| compound | symmetry | method | remark | result | experimental value |
|---|---|---|---|---|---|
| Nb₂Hf₂Mg₃S₈ | No. 8 | DFT-r2SCAN | - | shear modulus 71 GPa; E 172 GPa | - |
| LiRbSe | No. 129 | DFT-r2SCAN | - | density ρ 3.57 g cm⁻³; energy relative to the most stable decomposition products -39 meV atom⁻¹; E_coh 3.00 eV atom⁻¹ | - |
| AgNaO₂ | No. 12 | DFT-HSE06 | - | calculated band gap Eg 2.25 eV | - |
| K2Sr2CuO2(CO3)2 | Cmce | DFT-r2SCAN | - | calculated Eg^dir 1.24 eV | - |
| Au₄P₂S₆ | No. 2 | DFT-PBE | - | net magnetic moment μ 0.00 μB per atom | - |
| AcTe | No. 225 | r2SCAN+rVV10 | - | net magnetic moment μ 0.00 μB per atom | - |
| Zr₂CCl₂ | No. 166 | r2SCAN+rVV10 | - | volume per atom 18.3 Å³/atom | - |
| MnNaO₂ | No. 14 | DFT-r2SCAN | - | net magnetic moment μ 0.00 μB per atom | - |
| RuNd₂NaO₆ | No. 14 | DFT-r2SCAN | 4f moments left out | maximum local magnetic moment 1.59 Bohr magnetons; volume magnetization μ0M 0.00 T; energy by which FM order is favored over the best competing order -10 meV per magnetic atom | ordered moment = 2.31 μB (for Nd, at 4 K, by neutron diffraction, on a powder) |
| LiTlO2 | I41/amd | r2SCANh | - | ΔHf -1.22 eV atom⁻¹ | - |
| Al₂Pa | No. 194 | DFT-r2SCAN | - | volume per atom 19.5 Å³/atom | - |
| IrLaH₆ | No. 166 | DFT-r2SCAN | - | volume per atom 9.4 Å³/atom | - |